Simulation summary

compound	symmetry	system	observed	functional	remark	result
Ni2CuSn	Fm-3m	+4.5% shear strain between [110] and [001]	-	hybrid DFT (HSE06)	-	D(E) averaged from about 0.2 eV below to about 0.2 eV above EF 0.367 states/eV per atom; average vF 9.050 10⁵ m/s; ΔE vs. the undeformed cell 8.007 meV/atom; shearing stress 4.384 GPa
Be2HgZnTeSe3	Cm	+1.6% biaxial strain in the (001) plane	-	DFT-PBEsol	-	hole eff. mass (directional harmonic avg.) 0.241 mₑ; ΔE vs. the undeformed cell 3.702 meV/atom; ⟨σ∥⟩ (tension positive) 1.666 GPa
AlGa₂InAs₄	Pm	-	-	DFT (r2SCAN)	-	unit-cell edge length a 7.076 Å; b 4.088 Å; cell length c 7.085 Å; D_calc 4.991 g/cm^3; mean nearest-neighbour distance 2.475 Å; lattice parameter β (conventional cell) 109.4 deg
thallous nitrite	P3₁21	+2.4% biaxial strain in the (0001) plane	-	DFT (r2SCAN)	doubtful	hole eff. mass (directional harmonic avg.) 1.820 mₑ
CsRbO2	C2/c	on the lattice of CsKO2	-	sX-LDA	-	calculated Eg (direct) 3.391 eV
AlZn₂Ni	P6₃/mmc	-	-	DFT (LDA)	-	D(E) averaged from about 0.2 eV below to about 0.2 eV above EF 0.253 states/eV per atom
MnAgF₃	Pm-3m	-	-	SCAN	-	D(E) averaged from about 0.2 eV below to about 0.2 eV above EF 0.180 states/eV per atom; spin polarization near the Fermi level 75.03 %; maximum atom-resolved spin moment 4.519 Bohr magnetons
NiCoCeAs₂	P4/nmm	-3.6% uniaxial strain along [110]	-	DFT (r2SCAN)	-	avg. transverse strain εT 1.274 %
B₂S₂O₉	C2	+1.5% biaxial strain in the (001) plane	-	HSE06+D3	-	V/N 11.0 Å³ per atom
CdLi₂GeS₃Se	Cm	-	-	DFT (r2SCAN)	-	ΔHf -0.98 eV/atom
rock-salt yttrium monoselenide	-	+1.6% uniaxial strain along [001]	unstrained YSe (Fm-3m): volume 23.76 Å³/atom (diffraction)	hybrid DFT (HSE06)	-	V/N 23.9 Å³ per atom
La₂CaBa₃N₄	Pm	at 4.5 GPa	-	DFT-PBEsol	-	calculated bandgap 0.00 eV
ThLi₂N₂	P-3m1	-	ThLi2N2 (P-3): volume 13.11 Å³/atom (diffraction)	r²SCAN-L	-	V/N 12.9 Å³ per atom
ZrRhAl5	P4/mmm	-	-	DFT (LDA)	-	V/N 16.3 Å³ per atom
ZnInCsF₆	P312	-	-	DFT (r2SCAN)	-	ΔHf -2.80 eV/atom
cadmium carbodiimide	R-3m	-	-	DFT (LDA)	-	calculated bandgap 2.16 eV